Simulation summary

cubic In₂NiO₄ (space group Fd3̄m) by LDA => net spin moment 0.29 μB per atom
orthorhombic BaF₂ (space group Pnma) by PBE (remark: without LO-TO splitting) => highest optical phonon frequency at Γ 319 cm⁻¹; vs experiment: BaF2 (fluorite, Fm-3m): highest zone-centre phonon 240.9 cm⁻¹ (single crystal, 300 K, Raman spectroscopy)